First-principles data

HSE03 run on Ca3GeO [Imma, #74], uniaxial strain ε = +2% along [100] finished: calculated energy gap = 0.41 eV; vs observed: Ca3GeO (Imma): optical gap = 0.8 eV (from a Tauc plot for a direct gap, at room temperature, by diffuse reflectance, on a pressed powder)
HSEsol run on AlSSbZn [R3m, #160] finished: calculated energy gap = 0.53 eV